Calculated properties

FeW<sub>4</sub>B<sub>4</sub> [Immm]; DFT (r2SCAN); maximum atomic magnetic moment μ<sub>max</sub>: 2.50 μ_B; saturation magnetisation μ_0M_s: 0.00 T; abs((N_↑ − N_↓)/(N_↑ + N_↓)) at E<sub>F</sub>: 0.00 %; energy of the lowest non-ferromagnetic order relative to the ferromagnetic state: -24 meV per magnetic atom
Al<sub>4</sub>GaFe<sub>7</sub> [P-3m1]; DFT (r2SCAN); maximum atomic magnetic moment μ<sub>max</sub>: 2.63 μ_B; saturation magnetisation μ_0M_s: 1.29 T; abs((N_↑ − N_↓)/(N_↑ + N_↓)) at E<sub>F</sub>: 52 %; energy of the lowest non-ferromagnetic order relative to the ferromagnetic state: 23 meV per magnetic atom
MoTiGeSi<sub>3</sub> [P4mm]; DFT (r2SCAN) (remark: the magnetic order is undecided); maximum atomic magnetic moment μ<sub>max</sub>: 0.23 μ_B; saturation magnetisation μ_0M_s: 0.00 T; abs((N_↑ − N_↓)/(N_↑ + N_↓)) at E<sub>F</sub>: 0.00 %; energy of the lowest non-ferromagnetic order relative to the ferromagnetic state: -3 meV per magnetic atom
Ra<sub>2</sub>BaCoO<sub>6</sub> [P-1]; r2SCAN+U; maximum atomic magnetic moment μ<sub>max</sub>: 2.94 μ_B; saturation magnetisation μ_0M_s: 0.00 T; energy of the lowest non-ferromagnetic order relative to the ferromagnetic state: -4 meV per magnetic atom
Ba<sub>3</sub>Cs [Fm-3m]; r2SCAN+rVV10 (remark: the magnetic order is undecided); maximum atomic magnetic moment μ<sub>max</sub>: 0.26 μ_B; saturation magnetisation μ_0M_s: 0.00 T; abs((N_↑ − N_↓)/(N_↑ + N_↓)) at E<sub>F</sub>: 0.00 %
AlLa<sub>2</sub>I<sub>3</sub> [P2<sub>1</sub>/c]; DFT (r2SCAN) (remark: the magnetic order is undecided); maximum atomic magnetic moment μ<sub>max</sub>: 0.09 μ_B; saturation magnetisation μ_0M_s: 0.01 T; abs((N_↑ − N_↓)/(N_↑ + N_↓)) at E<sub>F</sub>: 16 %; energy of the lowest non-ferromagnetic order relative to the ferromagnetic state: 0.0 meV per magnetic atom
MgCu<sub>8</sub>Y<sub>3</sub>O<sub>16</sub> [P1]; r2SCAN+U (remark: the magnetic order is undecided); maximum atomic magnetic moment μ<sub>max</sub>: 0.63 μ_B; saturation magnetisation μ_0M_s: 0.04 T; energy of the lowest non-ferromagnetic order relative to the ferromagnetic state: -2 meV per magnetic atom
CoMn<sub>7</sub> [Im-3m]; DFT (r2SCAN); maximum atomic magnetic moment μ<sub>max</sub>: 3.71 μ_B; saturation magnetisation μ_0M_s: 0.59 T; abs((N_↑ − N_↓)/(N_↑ + N_↓)) at E<sub>F</sub>: 18 %; energy of the lowest non-ferromagnetic order relative to the ferromagnetic state: -198 meV per magnetic atom
TiYO<sub>3</sub> [Pca2<sub>1</sub>]; r2SCAN+U; maximum atomic magnetic moment μ<sub>max</sub>: 0.24 μ_B; saturation magnetisation μ_0M_s: 0.00 T; vs measured: TiYO3 (Pnma): ordered moment 0.753 μB (for Ti, the component along the 7.6 Å axis, at 2 K, by neutron diffraction, on a powder); TiYO3 (phase not stated): saturation moment per atom 0.168 μB (4.2 K, b and c are easy axes, magnetization)
VCrPdAu [I-4m2]; DFT (r2SCAN); maximum atomic magnetic moment μ<sub>max</sub>: 3.34 μ_B; saturation magnetisation μ_0M_s: 0.00 T; abs((N_↑ − N_↓)/(N_↑ + N_↓)) at E<sub>F</sub>: 0.00 %; energy of the lowest non-ferromagnetic order relative to the ferromagnetic state: -356.4 meV per magnetic atom
PdMnO<sub>4</sub> [P2<sub>1</sub>2<sub>1</sub>2]; r2SCAN+U; maximum atomic magnetic moment μ<sub>max</sub>: 2.56 μ_B; saturation magnetisation μ_0M_s: 0.00 T; energy of the lowest non-ferromagnetic order relative to the ferromagnetic state: -16.5 meV per magnetic atom
NiBa<sub>4</sub>O<sub>5</sub> [P4/nmm]; DFT (r2SCAN); maximum atomic magnetic moment μ<sub>max</sub>: 1.52 μ_B; saturation magnetisation μ_0M_s: 0.00 T; energy of the lowest non-ferromagnetic order relative to the ferromagnetic state: -24 meV per magnetic atom